Hg2Zn3S2Se3 (space group No. 44)
functional: GGA-PBEsol
crystal density: 6.373 g/cm3
mean nearest-neighbour distance: 2.452 angstrom
lattice parameter a: 4.009 angstrom
length of lattice vector b: 4.030 angstrom
c: 28.97 angstrom
⟨d_NN⟩ (Hg site, 4-fold coordination): 2.606 angstrom

Na3N (space group No. 221)
functional: WC
DOS within ~0.2 eV of E_F: 0.706 states/eV per atom
average band velocity magnitude at E_F: 1.260 10⁵ m/s
VRH shear modulus G: 12.72 GPa
isotropic Young's modulus in the Voigt–Reuss–Hill (VRH) scheme: 32.58 GPa
C11: 61.21 GPa
C12: 6.53 GPa

CN2OS2 (space group No. 19)
functional: r²SCAN+D3(BJ)
onset of the high-absorption region (α ≥ 10/μm): 2.725 eV
reflectance at 589 nm: 15.65 %
refractive index n (λ = 589 nm): 2.309
k (589 nm): 0.000
refractive index n (λ = 193 nm): 1.462
k (193 nm): 0.993

PtVMoSe6 (space group No. 8)
functional: HSE
DOS within ~0.2 eV of E_F: 0.199 states/eV per atom

NaCl-type ScSb
functional: optB86b-vdW
mean atomic volume: 25.0 A^3/atom
experiment: volume 25.14 Å³/atom (diffraction)

Fe2Ru5Si (space group No. 55)
functional: GGA-PBEsol
remark: not the ground state
polycrystalline longitudinal sound velocity: 6.490 km s⁻¹
S-wave velocity of the polycrystalline material: 3.536 km s⁻¹
Debye temperature from elastic wave velocities: 505.1 K

Pb4Ga4GeS12 (space group No. 114)
functional: r²SCAN
lowest optical phonon frequency at Γ (imaginary shown as negative): 28.96 cm^-1

Zr6AlSnC2 (space group No. 225)
functional: MACE-MPA-0 (machine-learned potential)
remark: without LO-TO splitting
top zone-centre optical mode: 410 cm^-1